Simulation summary

| Formula | Space group | Functional | Average volume per atom [A^3/atom] | lab value |
|---|---|---|---|---|
| Co3Fe6Ge3O16 | Cm | r2SCAN+U | 11 | - |
| double perovskite MnNiLu2O6 | - | PBE+U | 11 | - |
| Mg2KCsF6 | #225 | r2SCAN+rVV10 | 14 | - |
| Ni6MoW | #123 | r²SCAN | 12 | - |
| ReBaO4 | #88 | r²SCAN | 17 | - |
| GaCa2As | #63 | r²SCAN | 28 | - |
| Er4Ra3O9 | #148 | r²SCAN | 17 | - |
| Cr3Fe2LiO8 | #166 | r²SCAN | 10 | - |
| YCs2F6 | #225 | r²SCAN | 22 | - |
| Sc2MgSe4 spinel | - | r2SCAN+rVV10 | 25 | - |
| inverse Heusler Fe2CoSi | F-43m | GGA-PBE | 11 | - |
| SrIF | P4/nmm | HSEsol | 26 | - |
| Nd3LaGe2S2 | #139 | r2SCAN+rVV10 | 26 | - |
| ZnKAs | #187 | r²SCAN | 26 | ZnKAs (P63/mmc): volume 26.43 Å³/atom (diffraction) |
| Pb6SiO8 | F-43m | r²SCAN | 20 | - |
| OsMn2NiO6 | #14 | r2SCAN+U | 10 | - |